Calculated properties

TiMoCu2 (space group Pmn21), (100) surface, 4.4 Å film by PBE → density of states within about 0.2 eV of the Fermi energy 0.840 states/eV per atom
NaCl-type ScS, S-site Br ($\mathrm{Br_{S}}$), 1/16 substitution by vdW-DF-cx (remark: doubtful: it includes the strain energy of another functional's geometry) → substitutional energy 2.13 eV
orthorhombic ordered Ge$_{0.25}$Si$_{0.75}$ (space group #51), Si-site Ga ($\mathrm{Ga_{Si}}$) (site 3 of 3), 1/24 substitution by r2SCAN → substitutional energy 0.62 eV
La10Sn6ICl (space group P-31m) by MACE-MPA-0 (machine-learned potential) → VRH shear modulus G 26.00 GPa, Young's modulus (Voigt–Reuss–Hill average) 65.29 GPa, ω$_{max}$(Γ) of the simulation cell 182.2 cm⁻¹, alloy formation enthalpy from the P63/mcm parent compounds La$_5$Sn$_3$I and La$_5$Sn$_3$Cl 0.549 meV per atom, ν$_H$ 0.256, polycrystalline longitudinal sound velocity 3.488 km s⁻¹
Sb2SSeTe (space group R3m), two-dimensional (2D) nanosheet, 3-layer slab by PBE+D3(BJ) (remark: doubtful: the gap is so narrow that the bands may be inverted) → directionally averaged hole effective mass (harmonic mean) 5.852 m0
rhombohedral MgAg intermetallic (space group #166), (11-20) facet, slab thickness = 8.9 Å by BLYP (remark: doubtful: it includes the strain energy of another functional's geometry) → surface energy 0.58 J m-2
chalcopyrite AgGaSe2 (space group I-42d), (110) surface, 6.3 Å film by PBEsol → calculated lowest direct bandgap 1.376 eV [experiment: bulk AgGaSe2 (I-42d): band gap = 1.83 eV]
B2 AlNi (space group #221), neutral B at an interstitial site ($\mathrm{B_{i}}$), simulation box of 32 atoms by PBEsol → density of states within about 0.4 eV of the Fermi energy 0.402 states/eV per atom